TaMoSe2Te2 in P3m1; r²SCAN; calculated VBM–CBM gap: 0.0 eV
Cs2SeBr6 in Fm-3m, -1% equibiaxial strain in (001); GGA-PBE; calculated VBM–CBM gap: 1.4 eV
ZrSn3S8 in R-3m, under biaxial strain of +3% in the (0001) plane, other dimensions fixed; GLLB-SC; calculated VBM–CBM gap: 1.7 eV
Zn3S2Se in P3m1, P3m1 ordering, 17% unlike pairs; HSEsol; calculated VBM–CBM gap: 2.5 eV
TlGeI3 in Pm-3m; GW (G0W0@PBE); calculated VBM–CBM gap: 0.7 eV
w-BN, -1% strain applied along the [0001] axis; PBE0@PBE; calculated VBM–CBM gap: 7.3 eV; vs measured: unstrained BN (hexagonal (h-BN), P63/mmc): band gap = 5.8 eV (reflection)
zincblende AlP; GW (G0W0@LDA); calculated VBM–CBM gap: 2.4 eV; vs measured: band gap = 2.5 eV (sphalerite, 298 K)
Al2NP in P3m1, -2.25% equibiaxial strain in (10-10); HSE (remark: doubtful: the step to a band edge, which was taken from another method's bands, may not hold here); calculated VBM–CBM gap: 0.0 eV
MoO2Br2, two-dimensional crystal, in-plane ε_xx = ε_yy = +0.5%; optB88-vdW; calculated VBM–CBM gap: 0.9 eV
LiGaS2 in Pca21; GGA-PBEsol; calculated VBM–CBM gap: 2.2 eV; vs measured: LiGaS2 (orthorhombic Pna21): band gap = 4.15 eV (single crystal, optical absorption)
TaSbO5 in Amm2; TPSS; calculated VBM–CBM gap: 1.2 eV
NaMnAs in P4/nmm; GGA-PBE; calculated VBM–CBM gap: 0.4 eV